DFT results

HSE06@PBE run on (010) ordered GaAs0.5P0.5 surface (Cm), film thickness 17.6 Å finished: theoretical E_g = 1.81 eV; vs experiment: bulk GaAs0.5P0.5 (alloy, F-43m): band gap = 2.05 eV
PBE+D3(BJ) run on Zn3Hg3Se3Te2S (P31m) finished: atomic volume = 27.5 Å3/atom
rigid-ion Morse (force field) run on (11-20) ordered Mg0.75Zn0.25O surface (R-3m), film thickness 4.5 Å finished: E_surf = 2.03 J m-2
DFT (PBE) run on AuSb2 (Pa-3) finished: density of states within about 0.4 eV of the Fermi energy = 0.428 states/eV per atom
Stillinger-Weber (force field) run on HgCd3TeS3 (Cm) finished: v_t (polycrystal) = 2.260 km s⁻¹, Θ_D (elastic) = 249.9 K
revPBE run on Ga4AlAs5 (R3m), Fe substituting for Ga (site 3 of 4), 1 in 12 (remark: doubtful: the moment doesn't fit the electron count, so bands are partly filled on this k-mesh) finished: cell spin magnetic moment = 3.937 μ_B, largest atomic spin magnetic moment = 2.935 μ_B
rev-vdW-DF2 run on Ni2FeBr6 (C2/m), freestanding sheet, layer count 1 finished: formation energy = -0.55 eV/atom
vdW-DF-cx run on BiSbSe2Te (C2/m), sheet, 2 layers finished: CBM effective mass = 0.10 m_0
AM05 run on (11-20) SnGe2Se3 surface (P3m1), film thickness 6.0 Å (remark: doubtful: it includes the strain energy of another functional's geometry) finished: E_surf = 0.39 J m-2
PET-MAD-S 1.6 (machine-learned potential) run on Ga2InSb3 (P3m1), As dopant on a Sb site (next to 3 Ga and 1 In), substituted fraction x = 1/12 finished: substitution energy E_sub = -0.10 eV
PET-OMat-S+D3(BJ) (machine-learned potential) run on Au2Rb2ICl5 (P1) finished: atomic volume = 31.1 Å3/atom
PET-MAD-S 1.6 (machine-learned potential) run on Al3Ga3Pd4La2 (P6/mmm) finished: formation energy = -0.86 eV/atom
PET-OMAD-S+D3(BJ) (machine-learned potential) run on BiAg6SbSe6 (R3) finished: bulk modulus B = 34 GPa
DFT (PBEsol) run on W4TaY (F-43m), Mo dopant on a Ta site, substituted fraction x = 1/4 finished: density of states within about 0.4 eV of the Fermi energy = 0.464 states/eV per atom
r²SCAN+D3(BJ) run on (010) monoclinic KO3Cl surface, film thickness 11.2 Å finished: ionisation energy = 7.02 eV
DFT (PBEsol) run on Ge5CP6, freestanding sheet finished: unit-cell edge length a = 3.505 Å, b lattice parameter = 10.60 Å, average nearest-neighbor distance ⟨d_NN⟩ = 2.205 Å, thickness t measured between outermost atomic centres = 4.371 Å, mean bond length at the C site for 4-fold coordination = 2.011 Å
HSEsol run on In3ScO6 (R3) finished: theoretical largest gap near E_F = 3.362 eV, theoretical energy gap between occupied and unoccupied states = 3.362 eV
DFT (PBE) run on Hf2ZrTi2N5 (I4/mmm) finished: unit-cell edge length a = 3.152 Å, lattice constant c = 22.25 Å
DFT (PBE) run on SnGaAlCd3O8 (Cm) (remark: doubtful) finished: directional harmonic mean hole mass ⟨1/m_h*⟩⁻¹ = 2.550 m_0
DFT (r2SCAN) run on (010) ordered Hf0.5Ti0.5Si surface (Pmc21), film thickness 10.2 Å finished: theoretical E_g = 0.00 eV
DFT (r2SCAN) run on AlV2B2 (Cmmm) finished: net spin moment = 0.43 μB/atom
DFT (PBE) run on (010) double perovskite TiLa2MgO6 surface, film thickness 11.3 Å finished: average nearest-neighbor distance ⟨d_NN⟩ = 2.044 Å, distance between the top and bottom atomic planes of the slab = 10.38 Å, shortest nearest-neighbor distance = 1.836 Å
DFT (LDA) run on HfSnTe4, sheet finished: density of states within about 0.4 eV of the Fermi energy = 0.400 states/eV per atom
RPBE run on Sc2ZnS4 (Fd-3m) (remark: doubtful: it includes the strain energy of another functional's geometry) finished: formation energy = -1.52 eV/atom
PBE+D3(BJ) run on SnTiS4 (P2/m) finished: formation energy = -0.91 eV/atom
r²SCAN+rVV10 run on LaCu2Ge2 (I4/mmm), (100) surface, 6.4 Å film (remark: doubtful: it includes the strain energy of another functional's geometry) finished: E_surf = 1.64 J m-2
PBE+D3(BJ) run on Bi2Te3 (R-3m), freestanding sheet, 2L finished: theoretical E_g = 0.56 eV; vs experiment: Bi2Te3 (R-3m): band gap = 0.1 eV (film, 2 layers, Scanning tunnelling spectroscopy)
DFT (PBEsol) run on ordered Ge0.5Si0.5O2 (Cmmm), F dopant on an O site (next to 2 Ge and 1 Si), substituted fraction x = 1/16 finished: theoretical largest gap near E_F = 2.150 eV, theoretical energy gap between occupied and unoccupied states = 0.000 eV
WC run on (100) Co2C surface (Pnnm), film thickness 10.8 Å finished: net spin moment = 0.23 μB/atom
PBE+D3(BJ) run on WTaS4 (Cm) finished: density of states within about 0.2 eV of the Fermi energy = 0.405 states/eV per atom
DFT (PBE) run on Pd2AsPBr2 (P21) finished: mass per unit volume = 5.783 g/cm^3, average nearest-neighbor distance ⟨d_NN⟩ = 2.366 Å, unit-cell edge length a = 5.864 Å, b lattice parameter = 6.871 Å, lattice constant c = 6.821 Å, angle β between the conventional lattice vectors a and c = 90.50 °
PBE+D4 run on (11-20) ordered AlP0.5As0.5 surface (P3m1), film thickness 7.8 Å finished: ionisation energy = 5.72 eV